TaCuSi [Pnma, #62] by DFT-r2SCAN => formation energy -0.42 eV per atom
InGa3Sb4 [P-43m, #215] by r2SCAN+rVV10 => formation energy -0.19 eV per atom
Ca16N8IF7 [P-1, #2] by DFT-HSE06 => formation energy -1.90 eV per atom
CuPt5S8 [F-43m] by DFT-r2SCAN => formation energy -0.39 eV per atom
Tm2MgS4 [Fd-3m, #227] by DFT-r2SCAN => formation energy -2.21 eV per atom
ZrTi4N6 [Cmcm, #63] by DFT-PBEsol => formation energy -1.76 eV per atom
Ca5RhIn2 [I4/mcm, #140] by DFT-r2SCAN => formation energy -0.30 eV per atom
NdTa3O9 [P2_1/m, #11] by DFT-r2SCAN => formation energy -3.30 eV per atom
YCoC [P42/mmc] by r2SCAN+rVV10 => formation energy -0.37 eV per atom
alpha-Dy2S3 by HSE06+D3 => formation energy -2.46 eV per atom
BiTa3O9 [Pnma] by DFT-r2SCAN => formation energy -2.77 eV per atom
Ti2PtSi2 [C2/m] by DFT-r2SCAN => formation energy -0.87 eV per atom
NaGdCu6O8 [Pm-3] by r2SCAN+U => formation energy -1.35 eV per atom
Pb3O4 [Pbam, #55] by DFT-r2SCAN => formation energy -1.13 eV per atom [experiment: Pb3O4 (red lead, P42/mbc): formation enthalpy -171.7 kcal/mol (298 K)]
Ag2(NO3)Br [Pnma, #62] by DFT-r2SCAN => formation energy -0.34 eV per atom
ScHf4TaGe4 [P4/m, #83] by DFT-PBEsol => formation energy -0.73 eV per atom
Sc2OsZn [Fm-3m, #225] by DFT-r2SCAN => formation energy -0.47 eV per atom
Hf2GeO6 [C2/m, #12] by r2SCAN+U => formation energy -3.10 eV per atom
PbAl30SiN32 [P-43m, #215], ISPIN = 1 by DFT-r2SCAN => formation energy -1.47 eV per atom
Co2TiSi [Fm-3m, #225] by DFT-r2SCAN => formation energy -0.69 eV per atom [experiment: formation enthalpy -245.6 kJ/mol, or -0.6364 eV/atom (powder, 298 K, high-temperature direct synthesis calorimetry)]
La3Sb2S [Fddd, #70] by rev-vdW-DF2 => formation energy -1.58 eV per atom
Ti10Sn3Sb3 [P-62m] by DFT-r2SCAN => formation energy -0.47 eV per atom
La6Pd13Zn4 [Im-3m] by DFT-r2SCAN => formation energy -0.83 eV per atom
Fe6AlSi [P4/mmm] by DFT-r2SCAN => formation energy -0.18 eV per atom
α-Cd3P2 [P42/nmc] by r2SCAN+rVV10 => formation energy -0.12 eV per atom [experiment: formation enthalpy -27.4 kcal/mol (298 K)]
ZrAsSe [P4/nmm, #129] by DFT-r2SCAN => formation energy -1.19 eV per atom
MnGa2 [P4/mmm] by DFT-r2SCAN => formation energy -0.16 eV per atom
spinel MgSc2Se4 by DFT-r2SCAN => formation energy -1.83 eV per atom
Ba3CaTi4O12 [I4mm, #107] by r2SCAN+rVV10 => formation energy -3.47 eV per atom
Cd4TeSe3 [I-42m, #121] by DFT-r2SCAN => formation energy -0.71 eV per atom
CaHf(BO3)2 [R-3, #148] by DFT-HSE06 => formation energy -3.08 eV per atom
Rh6CuAl5 [Cmmm, #65] by DFT-r2SCAN => formation energy -1.01 eV per atom